Calculated properties

When NbVW2 in No. 216 is calculated with r2SCAN (remark: doubtful: two programs disagree under PBEsol), the electron-phonon interaction constant lambda is 0.444.

When AgAl6La in No. 123 (constrained to the SrAgAl6 lattice) is calculated with HSE06, the calculated band-gap energy is 0.00 eV.

We ran PBEsol on CaGaH5 in No. 4 (under biaxial strain of +3% in the (001) plane) and found that its calculated minimum direct band gap is 2.615 eV.

When Ni3RuSi8 in No. 221 is calculated with PBEsol, the bulk resistivity at room temperature is 12.7 micro-ohm cm.

We ran PBEsol on Cu3Ga2O6Sc in No. 164 and found that its lowest optical phonon frequency at Γ (imaginary shown as negative) is 39.89 1/cm, its ε∞ (isotropic average) is 6.117 and its orientationally averaged refractive index in the long-wavelength limit is 2.473.

We ran HSE06 on IrMnTe in No. 216 and found that its electronic density of states near the Fermi level (within about 0.2 eV) is 0.380 states/eV per atom, its degree of spin polarisation around EF is 63.95 %, its polycrystalline shear modulus in the Voigt-Reuss-Hill approximation is 34.52 GPa, its Young's modulus E in the Hill approximation is 94.80 GPa, its stiffness matrix element C11 is 166.5 GPa and its stiffness matrix element C12 is 103.6 GPa.

We ran r2SCAN on Ti2Nb in Cmcm and found that its V/N is 17.6 Å³/atom.

We ran r²SCAN+SOC on HfPdCuSi2 in I-4m2 and found that its E_f is -0.60 eV per atom.

When AgSn2 in No. 225 is calculated with HSEsol, the calculated band-gap energy is 0.00 eV.

We ran PET-MAD-S 1.6 (machine-learned potential) on Ag2CaIn in No. 225 (external pressure of 4.5 GPa) and found that its V/N is 20.1 Å³/atom.

We ran PBEsol on LaSc3 in P-6m2 and found that its E_f is 0.06 eV per atom.

We ran r²SCAN0 on AgAuCaGeTe4 in No. 82 and found that its calculated minimum direct band gap is 1.800 eV.

We ran r2SCAN on LuTe in P-6m2 and found that its incompressibility is 68 GPa.

When NbCoRuSi2 in I-4m2 is calculated with PBEsol, the stiffness matrix element C33 is 353.6 GPa, the stiffness matrix element C44 is 76.39 GPa, the Poisson's ratio from the Hill-averaged bulk and shear moduli is 0.322, the longitudinal wave velocity of the polycrystalline aggregate is 6.700 km/s, the vt (polycrystal) is 3.435 km/s and the θD^el is 479.4 K.

We ran HSE06 on GeSi5 in P3m1 (at 1 GPa) and found that its calculated minimum direct band gap is 2.242 eV.

When HfPdPtSc in No. 216 is calculated with TM (remark: doubtful: it includes the strain energy of another functional's geometry), the E_f is -0.87 eV per atom.

We ran MGGAC on B7NP6 in No. 119 (uniaxial strain ε = -1.2% along [001]) and found that its calculated minimum direct band gap is 1.059 eV.

We ran HSE06 on AlIn2N3 in No. 119 (under biaxial strain of +1.5% in the (001) plane) and found that its calculated minimum direct band gap is 1.533 eV.

When LaRh2Zn3 in No. 191 (uniaxial strain ε = -1% along [1-100]) is calculated with HSE06, the electronic density of states near the Fermi level (within about 0.2 eV) is 0.515 states/eV per atom, the total energy per atom referenced to zero strain is 0.353 meV/atom and the uniaxial stress (+ tensile, − compressive) is -0.643 GPa.

We ran HSE06 on GaKS4Sn in No. 82 ((001)-plane biaxial strain: +1.5%, cell clamped out of plane) and found that its calculated band-gap energy is 3.43 eV. When unstrained GaKS4Sn (cubic, Pa-3) is measured, the band gap is 2.1 eV.

When PoSe2 in No. 12 is calculated with r²SCAN+D3(BJ), the V/N is 29.3 Å³/atom.

When AlIrRhTa in No. 160 is calculated with HSE06, the electronic density of states near the Fermi level (within about 0.4 eV) is 0.643 states/eV per atom.

When AuBaCaGa in No. 160 is calculated with HSE06 (remark: doubtful: it includes the strain energy of another functional's geometry), the E_f is -0.53 eV per atom.

We ran HLE16 on Ca2VO3 in Immm (+1.6% uniaxial strain along [010]) and found that its largest single-site spin moment (m_max) is 2.878 μB.

When γ′-Co3Ta (under biaxial strain of +1.5% in the (001) plane) is calculated with vdW-DF3-opt1, the V/N is 11.8 Å³/atom. Experiment gives unstrained Co3Ta (Pm-3m) a volume of 12.36 Å³/atom (diffraction).

We ran TM on Al2SbAs in P4/mmm (+2.4% uniaxial strain along [110]) and found that its electronic density of states near the Fermi level (within about 0.2 eV) is 0.500 states/eV per atom, its mean Fermi velocity ⟨vF⟩ is 6.113 10⁵ m/s and its uniaxial stress (+ tensile, − compressive) is 3.170 GPa.

We ran r2SCAN on KLaTi2O6 in C2/m (+2% uniaxial strain along [010]) and found that its total energy per atom referenced to zero strain is 3.231 meV/atom and its uniaxial stress (+ tensile, − compressive) is 3.051 GPa.

We ran PET-OMat-S (machine-learned potential) on CoNi2Ru3 in No. 47 (constrained to the Fe3CoNi2 lattice) (remark: without LO-TO splitting) and found that its highest-frequency Γ mode without LO–TO splitting is 293 1/cm.

We ran r2SCAN on CsScSe2 in No. 15 and found that its static dielectric constant κ is 8.1.

When AsBeCu in No. 166 is calculated with PBEsol, the stiffness matrix element C13 is 78.71 GPa, the stiffness matrix element C33 is 138.1 GPa, the stiffness matrix element C44 is 45.37 GPa, the Poisson's ratio from the Hill-averaged bulk and shear moduli is 0.350, the longitudinal wave velocity of the polycrystalline aggregate is 5.109 km/s and the vt (polycrystal) is 2.454 km/s.

We ran PET-MAD-S 1.6 (machine-learned potential) on SSe2Zn3 in No. 157 and found that its E_f is -0.91 eV per atom.

We ran r2SCAN on CsKLi2S2 in No. 99 and found that its electron effective mass m* is 0.41 m_e.